DFT results

Task: estimate the DFT (PBEsol) result for PbSiGe2 (#156) (remark: doubtful: it includes the strain energy of another functional's geometry).
Answer: ΔHf 0.25 eV per atom

Q: What does DFT (PBE) give for ordered Al0.5Ga1.5O3 (#146) (under biaxial strain of +2% in the (0001) plane)?
A: The mh* (harmonic average over directions) is 1.716 m0, the elastic strain energy is 10.78 meV/atom and the average in-plane stress (tensile positive) is 8.652 GPa.

Task: estimate the rVV10 result for beta-PbO (Pbcm).
Answer: theoretical electronic band gap 1.89 eV
Experiment gives it a band gap of 2.7 eV (at an unstated temperature).

Task: estimate the r2SCAN meta-GGA result for HfZr2SiO8 (#47).
Answer: mh* (harmonic average over directions) 2.554 m0

Task: estimate the DFT (PBE) result for TaMoN2 (tantalum molybdenum nitride) (#194).
Answer: theoretical electronic band gap 0.00 eV

Task: estimate the DFT (PBE) result for TiMoN2 (titanium molybdenum nitride) (#187).
Answer: lattice parameter along the a axis 2.893 Å, c 5.410 Å, calculated density 7.276 g/cc, average distance from each atom to its closest neighbor 2.145 Å, minimum distance from N to its nearest neighbors 2.141 Å and maximum first-shell N–neighbour separation r_max 2.157 Å

Q: What does r2SCAN meta-GGA give for NaH2P3O9 (#2)?
A: The ΔHf is -2.06 eV per atom.

Task: estimate the mBJ result for ordered Sc0.25Al0.75N (#6).
Answer: mh* (harmonic average over directions) 3.106 m0

Q: What does DFT (PBEsol) give for TaSiAs (#129) (under biaxial strain of +1% in the (001) plane)?
A: The lattice parameter along the a axis is 3.516 Å, the c is 7.817 Å, the calculated density is 9.757 g/cc, the average distance from each atom to its closest neighbor is 2.614 Å, the minimum distance from Ta to its nearest neighbors is 2.660 Å and the maximum first-shell Ta–neighbour separation r_max is 2.783 Å.
In experiments on unstrained TaSiAs (P4/nmm), a = 3.499, c = 7.857 Å (diffraction).

Task: estimate the DFT (PBEsol) result for Be2RuPt (P4/mmm) (at 8 GPa).
Answer: lowest Γ-point phonon frequency excluding acoustic modes (imaginary reported as negative) 123.2 cm^-1

Task: estimate the DFT (PBEsol) result for BaScIr6Si4 (barium scandium iridium silicide) (#191).
Answer: calculated density 12.25 g/cc, average distance from each atom to its closest neighbor 2.544 Å, lattice parameter along the a axis 5.574 Å, c 7.296 Å and average Sc-site bond length (20 nearest neighbors) 3.312 Å

Q: What does DFT (PBE) give for intermetallic Ag2CuSn (#6)?
A: The N(E) within ~0.2 eV of EF is 0.293 states/eV per atom.

Q: What does PBE+D3(BJ) give for ordered In0.75Ga0.25Se (#156) (+1% [11-20] uniaxial strain)?
A: The mh* (harmonic average over directions) is 0.112 m0, the elastic strain energy is 0.423 meV/atom and the stress along the uniaxial loading direction (positive for tension) is 0.587 GPa.

Q: What does GFN1-xTB (tight binding) give for ordered Mo0.5W0.5S2 (#12) (under biaxial strain of -0.5% in the (100) plane) (remark: doubtful)?
A: The electron effective mass is 1.16 m0.

Task: estimate the r2SCAN meta-GGA result for LiScS2 (lithium scandium sulfide) (#166) (under biaxial strain of -3% in the (0001) plane) (remark: without LO-TO splitting).
Answer: ω_max(Γ) 393 cm^-1

Q: What does DFT (PBE) give for TmHo3Mn8 (Cm)?
A: The mean atomic volume is 16.6 Å^3/atom.

Task: estimate the RPBE+D3 result for wurtzite magnesium monosulfide.
Answer: theoretical lowest direct band-gap energy E_dir 3.450 eV

Task: estimate the DFT (PBEsol) result for PdPt3Si4 (palladium platinum silicide) (#38).
Answer: mean atomic volume 14.2 Å^3/atom

Task: estimate the DFT-LDA result for pyrite-type nickel disulphide (#205) (under biaxial strain of +1% in the (001) plane).
Answer: mean atomic volume 13.8 Å^3/atom
Measurements on unstrained NiS2 (Pa-3) find a volume of 15.24 Å³/atom (135 K, diffraction).

Task: estimate the DFT (PBE) result for ordered CoGe0.25Si0.75 (#146) (+1% [1-100] uniaxial strain).
Answer: elastic strain energy 0.870 meV/atom and stress along the uniaxial loading direction (positive for tension) 2.585 GPa

Task: estimate the DFT-LDA result for SrCdBiF (strontium cadmium bismuth fluoride) (#129) (constrained to the SrCdSbF lattice).
Answer: mh* (harmonic average over directions) 0.344 m0

Task: estimate the PW91 result for Co4NiSi10 (cobalt nickel silicide) (#87).
Answer: N(E) within ~0.4 eV of EF 0.282 states/eV per atom

Task: estimate the r2SCAN meta-GGA result for MnCu2SiO5 (#129).
Answer: largest local magnetic moment (spin contribution) 4.150 Bohr magnetons

Task: estimate the DFT (PBEsol) result for SnSi2Ge3 (Imm2) (-3% uniaxial strain along [010]).
Answer: lattice parameter along the a axis 4.048 Å, length of lattice vector b 11.76 Å, c 5.792 Å, calculated density 4.733 g/cc, average distance from each atom to its closest neighbor 2.409 Å and minimum distance from Sn to its nearest neighbors 2.592 Å